First-principles data

When HgMg4Se2Te3 in R3m (-1.6% [11-20] uniaxial strain) is calculated with r²SCAN, the cell volume per atom is 30.9 A^3/atom.
We ran rVV10 on C5H10CdN4O4S2 in P212121 (at 2 GPa) and found that its cell volume per atom is 10.2 A^3/atom.
When CdHg2S2Se in Cmc21 is calculated with r²SCAN, the cell volume per atom is 27.1 A^3/atom.
We ran r²SCAN on Ca5PdAg4 in P4/mmm (+1% [100] uniaxial strain) and found that its cell volume per atom is 24.4 A^3/atom.
When Ti2Br3ClI2 in Pm is calculated with rev-vdW-DF2, the cell volume per atom is 29.9 A^3/atom.
When AgCuZn4 in C2/m is calculated with r²SCAN, the cell volume per atom is 14.0 A^3/atom.
We ran rVV10 on n-butane (C4H10) (P = 1 GPa) and found that its cell volume per atom is 6.9 A^3/atom.
When Ge5Si3C6 in Cm (biaxial ε_∥ = -2%, (001) plane) is calculated with GGA-PBEsol, the cell volume per atom is 12.5 A^3/atom.
We ran r2SCAN+D3(BJ) on 2H-niobium diselenide (+4.5% [1-100] uniaxial strain) and found that its cell volume per atom is 22.8 A^3/atom. Experiment gives unstrained NbSe2 (P63/mmc) a volume of 21.44 Å³/atom (diffraction).
We ran r²SCAN on Y4SiO8 in C2/m and found that its cell volume per atom is 13.7 A^3/atom.
We ran GGA-PBEsol on SrGeV2O8 in P-3 and found that its cell volume per atom is 13.7 A^3/atom.
When Ti6RhPd in Pm-3 is calculated with HSE, the cell volume per atom is 15.7 A^3/atom.
We ran AM05 on KLuO2 in P63/mmc (P = 10 GPa) and found that its cell volume per atom is 13.8 A^3/atom.
We ran SevenNet-0 (machine-learned potential) on Mn3Pt in P-4m2 (+0.8% [100] uniaxial strain) (remark: doubtful) and found that its cell volume per atom is 12.8 A^3/atom. In experiments on unstrained Mn3Pt (Pm-3m), the volume is 14.08 Å³/atom (diffraction).
We ran GGA-PBEsol on Sc6WO12 in R-3 (P = 4.5 GPa) and found that its cell volume per atom is 11.0 A^3/atom. In the lab, Sc6WO12 (R-3) at ambient pressure shows a volume of 11.64 Å³/atom (diffraction).
When Sc4SbTe4 in I4/m is calculated with r²SCAN, the cell volume per atom is 28.1 A^3/atom.